{"compound": "cubic Fe7Co", "space_group": "Im-3m", "method": "DFT (PBE)", "D(E) averaged from about 0.2 eV below to about 0.2 eV above E_F [states/eV per atom]": 0.862, "spin polarisation near the Fermi level [%]": 33.66, "largest local magnetic moment (spin contribution) [Bohr magnetons]": 2.290}
{"compound": "tetragonal ordered Hf0.75Zr0.25O2", "space_group": "P-4m2", "method": "DFT (PBE)", "atomic volume [Å^3/atom]": 11.4}
{"compound": "monoclinic ordered CsO3Br0.5Cl0.5", "space_group": "Cm", "method": "DFT (PBE)", "CBM effective mass [m_0]": 1.05}
{"compound": "tetragonal LuBa2Cu3O6", "space_group": "P4/mmm", "system": "+2.4% uniaxial strain along [001], other dimensions held", "method": "PW91", "computed band gap [eV]": 0.00}
{"compound": "tetragonal NaPtVF6", "space_group": "P42nm", "method": "PBE+U", "largest local magnetic moment (spin contribution) [Bohr magnetons]": 1.840}
{"compound": "monoclinic PbLa2ZrO6", "space_group": "P21/c", "method": "DFT (PBEsol)", "computed E_g (direct) [eV]": 1.065}
{"compound": "rhombohedral Sr2HgGa2O6", "space_group": "R-3m", "method": "DFT (PBEsol)", "mass density [g/cm^3]": 5.651, "mean nearest-neighbor separation [Å]": 1.953, "a [Å]": 5.856, "c lattice constant [Å]": 18.15, "⟨d⟩ from the Sr site to its 3 NNs [Å]": 2.476}
{"compound": "wurtzite BN", "system": "-1% biaxial strain in the (10-10) plane", "measured": "unstrained BN (F-43m): volume 5.91 Å³/atom (diffraction)", "method": "GFN1-xTB (tight binding)", "atomic volume [Å^3/atom]": 5.8}
{"compound": "trigonal Co3Cu2", "space_group": "P3m1", "system": "+1% biaxial strain in the (0001) plane", "method": "DFT (PBEsol)", "D(E) averaged from about 0.2 eV below to about 0.2 eV above E_F [states/eV per atom]": 0.854, "spin polarisation near the Fermi level [%]": -59.90, "largest local magnetic moment (spin contribution) [Bohr magnetons]": 1.618}
{"compound": "cubic Li3NbS4", "space_group": "P-43m", "system": "+2.25% biaxial strain in the (001) plane", "method": "optB88-vdW", "softest optical mode frequency at q = 0 (negative if unstable) [1/cm]": 97.61}
{"compound": "hexagonal SiC", "space_group": "P63/mmc", "measured": "SiC (R3m): volume 10.36 Å³/atom (diffraction)", "method": "non-SCC DFTB (tight binding)", "atomic volume [Å^3/atom]": 11.5}
{"compound": "rhombohedral La2YAlO6", "space_group": "R-3", "method": "SevenNet-l3i5 (machine-learned potential)", "bulk modulus B [GPa]": 142}
{"compound": "TaReS4", "space_group": "P-6m2", "method": "r2SCAN meta-GGA", "D(E) averaged from about 0.2 eV below to about 0.2 eV above E_F [states/eV per atom]": 0.663}
{"compound": "rhombohedral Bi2MnFeO6", "space_group": "R3", "system": "-1% biaxial strain in the (0001) plane", "method": "DFT (PBEsol)", "net spin moment [μB/atom]": 0.70}
{"compound": "InGaSeTe", "space_group": "P-6m2", "system": "at 1 GPa", "method": "r2SCAN+D4", "remark": "doubtful: the gap is so narrow that the bands may be crossed or inverted", "computed E_g (direct) [eV]": 0.145}
{"compound": "orthorhombic Ba2YInSe5", "space_group": "Cmc21", "measured": "band gap 2.31 eV (powder, diffuse reflectance)", "method": "HSE06@PBE", "computed band gap [eV]": 2.00}
{"compound": "wurtzite InN", "space_group": "P63mc", "system": "+2.4% uniaxial strain along [0001]", "measured": "unstrained InN (hexagonal, P63mc): density 6.88 g/cm³ (298 K); unstrained InN (wurtzite, P63mc): a = 3.545, c = 5.703 Å (polycrystal, c-axis oriented)", "method": "DFT (PBEsol)", "a [Å]": 3.510, "c lattice constant [Å]": 5.844, "mass density [g/cm^3]": 6.864, "mean nearest-neighbor separation [Å]": 2.159, "minimum first-shell coordination distance d_min of In [Å]": 2.159, "longest In bond length in the first coordination shell [Å]": 2.178}
{"compound": "orthorhombic ordered Sn0.25Ge0.25Si0.5Se2", "space_group": "Pmmm", "method": "DFT (PBEsol)", "atomic volume [Å^3/atom]": 23.2}
{"compound": "SrPbTi2O6", "space_group": "P4/mmm", "system": "+2% biaxial strain in the (001) plane, other dimensions held", "method": "MACE-MPA-0+D3(BJ) (machine-learned potential)", "elastic strain energy [meV per atom]": 12.24, "average in-plane stress (tensile positive) [GPa]": 7.626}
{"compound": "cubic Zn3Sb2", "space_group": "Pn-3m", "method": "PET-OMAD-S (machine-learned potential)", "atomic volume [Å^3/atom]": 24.5}
{"compound": "cubic V", "space_group": "Im-3m", "system": "at 10 GPa", "measured": "V (Im-3m) at ambient pressure: a = 3.024 Å (298 K, X-ray diffraction); V (bcc, Im-3m) at ambient pressure: density 6.11 g/cm³", "method": "DFT (PBE)", "a [Å]": 2.947, "mass density [g/cm^3]": 6.610, "mean nearest-neighbor separation [Å]": 2.552, "minimum first-shell coordination distance d_min of V [Å]": 2.552, "longest V bond length in the first coordination shell [Å]": 2.552, "volumetric change [%]": -4.870}
{"compound": "FeNi2Ge", "space_group": "P4/mmm", "system": "-2% biaxial strain in the (001) plane", "method": "SevenNet-0 (machine-learned potential)", "remark": "not the ground state", "elastic strain energy [meV per atom]": 4.261, "average in-plane stress (tensile positive) [GPa]": -2.914}
{"compound": "ordered Sn0.5Ge0.5Sb2Te4", "system": "isolated sheet, +2% uniaxial strain along a shortest lattice vector", "method": "DFT (PBE)", "in-plane lateral strain [%]": -0.460}
{"compound": "hexagonal AlBNAs", "space_group": "P-6m2", "method": "PBE+D3(BJ)", "CBM effective mass [m_0]": 0.15}